Calculated properties

Within r²SCAN+rVV10, cubic InP (space group No. 216) is found to have a volume of 25.5 Å³/atom. Measurements on it find a volume of 25.03 Å³/atom (diffraction). CuMgInTe3 (space group No. 20) was studied in r²SCAN+rVV10, where its volume equals 31.0 Å³/atom. Within r2SCAN meta-GGA, Zr6CN5 (space group No. 12) is found to have a net moment of 0.00 μB/atom. Zr3N2 (space group No. 167) was studied in r²SCAN, from the Fermi surface, where its mean plasma frequency equals 3.06 eV. bunsenite (NiO) was studied in r²SCAN+U, where its overpotential of oxygen evolution equals 0.75 V, its free energy of the step from OH to O equals 1.98 eV, its free energy of adsorbed OH equals 1.96 eV and its distance from 1.6 eV of the free energy of the step from OH to O equals 0.38 eV. Within a search for surface states (r²SCAN), Ag2MgGeTe4 (space group No. 121) (remark: a narrow gap among heavy atoms, without spin-orbit coupling) is found to have a calculated reach of empty surface states into the gap of 0.00 eV, a calculated reach of filled surface states into the gap of 0.00 eV and a calculated part of the gap that surface states fill of 0.00 eV. cubic Laves phase ZrCo2 was studied in r2SCAN meta-GGA, where its density equals 8.29 g/cm³, its energy above competing phases equals 34 meV/atom, its cohesive energy equals 5.26 eV/atom and its states at Fermi level equals 0.63 per eV per atom. As measured, it has a density of 8.46 g/cm³. TaZn7Ge8As12P4 (space group No. 1) was studied in HSEsol, where its density equals 5.36 g/cm³ and its energy above competing phases equals 131 meV/atom. Ba2Ni2Ga (space group No. 166) was studied in r²SCAN+rVV10, where its shear modulus equals 10 GPa and its Young's modulus equals 26 GPa. Within r2SCAN meta-GGA, interstitial H in SrGa4 (space group I4/mmm) is found to have a binding energy of one added H atom of -0.68 eV, a volume that one added H atom takes up of 7.2 Å³ and a change of the cell's net moment with one H atom added of 0.00 μB. Within r2SCAN meta-GGA, Y6TeO12 (space group R-3) is found to have a density of 5.49 g/cm³, an energy above competing phases of -42 meV/atom and a cohesive energy of 6.62 eV/atom. HoH2Cl (space group R-3m) was studied in r²SCAN+rVV10, where its energy of formation equals -1.45 eV/atom.